Simulation summary

formula & symmetry & system & method & result & lab value \\
\hline
chalcopyrite As$_{2}$MgSi & - & - & diffusion Monte Carlo on cohesion (with LDA's fixed nodes) & cohesive energy by diffusion Monte Carlo 3.41 eV per atom & - \\
CuO$_{6}$RbRu$_{2}$ & Cmcm & - & r2SCAN+rVV10 & net moment 0.02 μB per atom & - \\
Gd2O2Se & P-3m1 & - & GGA-PBE & volume 18.3 Å³ per atom & volume 17.81 Å³/atom (diffraction) \\
Br$_{5}$Cs$_{2}$RbSr & P2$_{1}$/m & - & r²SCAN & energy of formation -2.12 eV per atom & - \\
Au$_{2}$HgSe$_{2}$ & C2/m & - & r2SCAN+rVV10 & energy of formation -0.10 eV per atom & - \\
O$_{3}$ScY & Pnma & - & r²SCAN & shear modulus 89 GPa; Young's modulus 230 GPa & - \\
Be$_{16}$Co$_{6}$V & Fd$\bar{3}$m & - & r²SCAN & energy of formation 0.02 eV per atom & - \\
Hf$_{5}$Ir$_{3}$ & P6$_{3}$/mcm & - & r²SCAN & density 16.23 g/cm³; energy above competing phases 19 meV/atom; cohesive energy 7.50 eV/atom; states at Fermi level 0.87 per eV per atom & - \\
BiKLaO$_{6}$Sc & F$\bar{4}$3m & - & r²SCAN & net moment 0.00 μB per atom & - \\
LaLu2BiO6 & Pmn21 & - & GGA-PBE & energy of formation -2.89 eV per atom & - \\
stage-1 C$_{8}$K & - & - & r2SCAN+rVV10 & bulk modulus 113 GPa & - \\
LaCu4Mn3O12 & Im-3 & - & r²SCAN & net moment 0.00 μB per atom & - \\
BGe$_{3}$Ta$_{5}$ & P6$_{3}$/mcm & NM calculation & GGA-PBE & density 13.57 g/cm³; cohesive energy 6.91 eV/atom; states at Fermi level 0.46 per eV per atom & - \\
KN$_{3}$Si$_{2}$ & Imm2 & - & r2SCAN+rVV10 & energy of formation -1.15 eV per atom & - \\
Na$_{5}$Sb$_{4}$Ti$_{2}$ & C2 & - & r²SCAN & largest atomic moment 0.56 μB; magnetisation 0.00 T; lead of parallel spins over the best other order -1 meV per magnetic atom & - \\
CsP$_{5}$ & Imm2 & NM calculation & r2SCAN+rVV10 & density 2.46 g/cm³; cohesive energy 3.32 eV/atom & - \\
Cr$_{2}$Mg$_{3}$O$_{6}$ & C2/m & - & r2SCAN+U & energy of formation -2.69 eV per atom & - \\
AlBaSi & P$\bar{6}$m2 & - & linear response in PBEsol & electron-phonon coupling λ 0.70 & - \\
As$_{2}$PtSi$_{2}$ & Cc & - & r2SCAN+rVV10 & net moment 0.00 μB per atom & - \\
HfLi$_{2}$N$_{2}$ & P$\bar{3}$m1 & - & r2SCAN+rVV10 & energy of formation -1.40 eV per atom & - \\
HfGeO4 & I41/a & - & the Bethe-Salpeter equation (on r2SCAN's bands) & binding energy of the lowest singlet exciton by the Bethe-Salpeter equation 0.620 eV; height of the first bright exciton above the lowest singlet 0.000 meV; total oscillator strength of the first bright exciton 1.49 per nm³; best-polarised oscillator strength of the first bright exciton 2.2 per nm³; height of the lowest singlet exciton above the lowest triplet 88.7 meV & - \\
K$_{2}$PtTe$_{2}$ & Immm & - & r2SCAN+rVV10 & density 5.52 g/cm³; energy above competing phases -48 meV/atom; cohesive energy 3.53 eV/atom & - \\
CoO$_{2}$Rb & C222 & - & r2SCAN+U & density 4.11 g/cm³ & CoO2Rb (orthorhombic, Pbca): density 4.46 g/cm³ (powder, directly measured, not X-ray density) \\
Co$_{2}$O$_{2}$(SO$_{4}$)·3H$_{2}$O & P1 & - & r2SCAN+rVV10 & net moment 0.00 μB per atom & - \\